We ran MACE-MPA-0 (machine-learned potential) on wurtzite beryllium selenide (P6<sub>3</sub>mc) and found that its mean atomic volume is 17.9 Å3/atom. When Sr2OCl2 (Cmmm) is calculated with PBEsol, the mean atomic volume is 23.2 Å3/atom. We ran LDA on AlBN<sub>2</sub> (P-6m2) and found that its mean atomic volume is 10.4 Å3/atom. When rhodium aluminide (P3m1) is calculated with PBEsol, the mean atomic volume is 14.2 Å3/atom. When EuMg2Sb2 (P-3m1) is calculated with PBE, the mean atomic volume is 29.6 Å3/atom. In experiments on it, the volume is 29.49 Å³/atom (diffraction). When ordered Ge<sub>0.625</sub>Si<sub>0.375</sub> (P3m1) (+1% biaxial strain in the (0001) plane) is calculated with PBE, the mean atomic volume is 22.7 Å3/atom. We ran PBE on diamond (carbon) and found that its mean atomic volume is 5.7 Å3/atom. When C (Fd-3m) is measured, the volume is 5.67 Å³/atom (diffraction). We ran SevenNet-l3i5+D3(BJ) (machine-learned potential) on BaSrTi2O6 (Amm2) (+1.2% biaxial strain in the (001) plane) and found that its mean atomic volume is 12.8 Å3/atom. When In3GaN4 (Cm) (-2.4% biaxial strain in the (100) plane) is calculated with SevenNet-l3i5+D3(BJ) (machine-learned potential), the mean atomic volume is 14.2 Å3/atom. We ran rev-vdW-DF2 on SnMgSTe (R3m) and found that its mean atomic volume is 25.5 Å3/atom. We ran r²SCAN on ordered Ga<sub>0.125</sub>Al<sub>0.875</sub>P (Pm) (-1% uniaxial strain along [010]) and found that its mean atomic volume is 20.4 Å3/atom. When Hg<sub>2</sub>PF (R3m) is calculated with PBEsol, the mean atomic volume is 23.1 Å3/atom. When TiMnSi<sub>2</sub> (P2<sub>1</sub>) (+0.5% uniaxial strain along [001]) is calculated with PET-OMat-S (machine-learned potential), the mean atomic volume is 13.4 Å3/atom. When TiNbRu<sub>2</sub> (P4/mmm) is calculated with PBEsol, the mean atomic volume is 14.8 Å3/atom. When rock-salt lanthanum monosulfide (Fm-3m) is calculated with r²SCAN, the mean atomic volume is 25.5 Å3/atom. In experiments on it, the volume is 24.24 Å³/atom (diffraction). We ran SevenNet-l3i5 (machine-learned potential) on Ba2SrO3 (P-3m1) (at 4 GPa) and found that its mean atomic volume is 19.6 Å3/atom. When body-centered cubic ruthenium is calculated with PET-OMat-S (machine-learned potential), the mean atomic volume is 14.3 Å3/atom. Experimentally, Ru (P63/mmc) has a volume of 13.57 Å³/atom (diffraction). We ran MACE-MPA-0 (machine-learned potential) on La2RuAl8 (P4/mmm) and found that its mean atomic volume is 20.4 Å3/atom. When hafnium germanate (Pmn2<sub>1</sub>) is calculated with PBEsol, the mean atomic volume is 17.7 Å3/atom. Experimentally, HfGeO4 (I41/a) has a volume of 10.34 Å³/atom (diffraction). When Cd2PbSSe2 (I-4m2) is calculated with PBE, the mean atomic volume is 31.7 Å3/atom. When TaNbP2 (Pmm2) is calculated with LDA, the mean atomic volume is 15.3 Å3/atom. We ran PBE on In<sub>3</sub>AsSb<sub>2</sub> (I-4m2) and found that its mean atomic volume is 34.0 Å3/atom. We ran r²SCAN on MgMn<sub>6</sub>Sn<sub>6</sub> (P6/mmm) (spins alternating (10-11) planes) and found that its mean atomic volume is 19.6 Å3/atom. When antifluorite Li2Se (Fm-3m) is calculated with PBEsol, the mean atomic volume is 17.5 Å3/atom. As measured, Li2Se (Fm-3m) has a volume of 18.05 Å³/atom (diffraction). When W<sub>2</sub>IrAg (Pmm2) is calculated with PBE, the mean atomic volume is 15.7 Å3/atom. When TaTi<sub>2</sub>PtSi<sub>4</sub> (Pmmm) is calculated with PET-OMat-S (machine-learned potential), the mean atomic volume is 15.0 Å3/atom. When Ba<sub>2</sub>TiNbO<sub>6</sub> (P4/mmm) is calculated with PBE, the mean atomic volume is 13.6 Å3/atom. We ran PBEsol on PdPt<sub>3</sub>Ni<sub>4</sub>Si<sub>8</sub> (Pm) (at 10 GPa) and found that its mean atomic volume is 12.8 Å3/atom. We ran r²SCAN on vanadium monosulfide (Cmcm) (remark: doubtful: a missing or small moment may come from starting with too little spin, or none) and found that its mean atomic volume is 13.2 Å3/atom. Experimentally, VS (P63/mmc) has a volume of 14.21 Å³/atom (diffraction). When ordered CoGe<sub>0.5</sub>Si<sub>0.5</sub> (P2<sub>1</sub>) (+1.5% uniaxial strain along [100]) is calculated with PBEsol, the mean atomic volume is 11.3 Å3/atom. When Mn<sub>3</sub>Fe<sub>2</sub>RuAs<sub>3</sub> (Amm2) (+1.6% uniaxial strain along [100]) is calculated with PBE, the mean atomic volume is 13.7 Å3/atom. When Sb<sub>2</sub>GaP<sub>2</sub>As (Cm) is calculated with LDA, the mean atomic volume is 26.2 Å3/atom.